First-principles data

Within r2SCAN meta-GGA, CO2-III [Cmce] (at 2 GPa) is found to have an electron effective mass of 0.72 m_e.
Within DFT (PBEsol), Ti₄Sn₃SrO₁₂ [No. 38] (uniaxially strained by -1% along [010]) is found to have a strain energy of 0.466 meV per atom and a longitudinal stress in uniaxial tension (+) or compression (−) of -1.240 GPa.
Within r2SCAN meta-GGA, CrNa₃Br₆ [No. 163] is found to have a net spin moment of 0.30 μ_B/atom.
Within DFT-LDA, GaFeHf₄ [No. 124] is found to have a mean density of states in a window of roughly ±0.4 eV centred on E_F of 1.102 states/eV per atom.
HfSc₃N₄ [No. 65] (uniaxial ε_[001] = -3%, ε_⊥ = 0) was studied in DFT (PBEsol), where its mean density of states in a window of roughly ±0.2 eV centred on E_F equals 0.135 states/eV per atom, its strain energy equals 16.34 meV per atom and its longitudinal stress in uniaxial tension (+) or compression (−) equals -15.56 GPa.
tungsten (uniaxially strained by -1.5% along [110]) was studied in r2SCAN meta-GGA, where its V/N equals 15.9 Å^3/atom. Experiment gives unstrained W (Im-3m) a volume of 15.85 Å³/atom (298 K, diffraction).
Zn2AlO4 [I4/mmm] was studied in DFT (PBEsol), where its V/N equals 10.0 Å^3/atom.
Ta₂HfN [No. 36] was studied in DFT (PBEsol), where its mean density of states in a window of roughly ±0.2 eV centred on E_F equals 0.585 states/eV per atom.
CoFe₃NbZr [No. 160] was studied in r2SCAN meta-GGA (remark: doubtful: it includes the strain energy of another functional's geometry), where its E_form equals -0.05 eV atom⁻¹.
Within DFT (PBEsol), Be₅Cd₃Se₄Te₄ [No. 160] (remark: doubtful: the gap is so narrow that the bands may be inverted) is found to have an electron effective mass of 0.13 m_e.
Within r2SCAN meta-GGA, ordered Ba₀.₅Sr₀.₂₅Ca₀.₂₅Te [No. 10] is found to have a calculated minimum direct band gap of 1.942 eV.
Within vdW-DF2, ordered Ba₀.₂₅Ca₀.₇₅O [No. 65] is found to have a calculated electronic band gap of 2.86 eV.